First-principles data

Within r2SCAN+rVV10, K₂CmCl₅ (Pnma) is found to have a formation energy of -2.52 eV per atom.
KAsSeS (Cc) was studied in r2SCAN+rVV10, where its formation energy equals -0.74 eV per atom.
Na₂SnGe₂O₆(OH)₂ (P1̄) was studied in r2SCAN meta-GGA, where its formation energy equals -1.76 eV per atom.
Within r2SCAN meta-GGA, Mn₄Co₈GaSi₃ (R3̄m) is found to have a formation energy of -0.43 eV per atom.
NbWMo₁₄ (P4/mmm) was studied in r2SCAN meta-GGA, where its formation energy equals -0.03 eV per atom.
Within r2SCAN meta-GGA, ordered Sr₀.₅Ca₁.₅RuO₄ (Iba2) is found to have a formation energy of -2.36 eV per atom.
MnCl₃ (C2/c) was studied in r2SCAN+U+rVV10, where its formation energy equals -1.25 eV per atom.
When YbOCl (R-3m) is measured, the formation enthalpy is -962.1 kJ/mol (powder, average of published experimental values). YbOCl (R3̄m) was studied in r2SCAN+rVV10, where its formation energy equals -3.15 eV per atom.
Within r2SCAN meta-GGA, ordered BaMg₀.₇₅Zn₀.₂₅ (P4/mmm) is found to have a formation energy of -0.07 eV per atom.
Within r2SCAN meta-GGA, CaAuIn (P-6m2) is found to have a formation energy of -0.72 eV per atom.
Within r2SCAN meta-GGA, Ti₄FeGe₃ (I4/mcm) is found to have a formation energy of -0.63 eV per atom.
Ra₂NiF₆ (I4/mmm) was studied in r2SCAN+U, where its formation energy equals -3.52 eV per atom.
Within r2SCAN meta-GGA, BaNiP (Cmce) is found to have a formation energy of -1.02 eV per atom.
Within r2SCAN meta-GGA, filled skutterudite BaIr₄As₁₂ is found to have a formation energy of -0.54 eV per atom.
Within r2SCAN meta-GGA, PdAu₂Sn₂Sb₂ (C2/m) is found to have a formation energy of -0.21 eV per atom.
Within r2SCAN meta-GGA, MgAl2TeS6 (C2/c) is found to have a formation energy of -0.91 eV per atom.
La₂Mg₄PdAu (Amm2) was studied in r2SCAN meta-GGA, where its formation energy equals -0.55 eV per atom.
Within r2SCAN+U, AgCuPO₄ (I4̄) is found to have a formation energy of -1.56 eV per atom.
Y₂NiTe (Cmcm) was studied in r2SCAN meta-GGA, where its formation energy equals -0.92 eV per atom.
In experiments on VO2 (α), the formation enthalpy is -714.1 kJ/mol (298 K). Within r2SCAN+U, VO₂ (Imm2) is found to have a formation energy of -2.44 eV per atom.
Within r2SCAN meta-GGA, Au4InGe (C2/m) is found to have a formation energy of -0.03 eV per atom.
ordered KHg₀.₅Zn₀.₅As (P6̄m2) was studied in r2SCAN+rVV10, where its formation energy equals -0.49 eV per atom.
Within r2SCAN meta-GGA, NbV4In (F-43m) is found to have a formation energy of 0.03 eV per atom.
Ni₅Zn₄In (P4/mmm) was studied in r2SCAN meta-GGA, where its formation energy equals -0.21 eV per atom.
La2Ni (P-62m) was studied in r2SCAN meta-GGA, where its formation energy equals -0.17 eV per atom.
Li₂AgScF₆ (R3) was studied in r2SCAN meta-GGA, where its formation energy equals -3.17 eV per atom.
EuCo₂Si₂ (I4/mmm) was studied in r2SCAN meta-GGA, where its formation energy equals -0.57 eV per atom.
Within r2SCAN meta-GGA, Y₅Os₂O₁₂ (C2/m) is found to have a formation energy of -2.98 eV per atom.
Within r2SCAN+rVV10, CsLi₂(NH₂)₃ (Cmcm) is found to have a formation energy of -0.56 eV per atom.
Y2AuZn2 (C2/m) was studied in r2SCAN meta-GGA, where its formation energy equals -0.57 eV per atom.
Na₂NpO₂Cl₄ (C2/m) was studied in r2SCAN meta-GGA, where its formation energy equals -2.23 eV per atom.
Sr2Pt4ZnIn3 (P-4m2) was studied in r2SCAN meta-GGA, where its formation energy equals -0.76 eV per atom.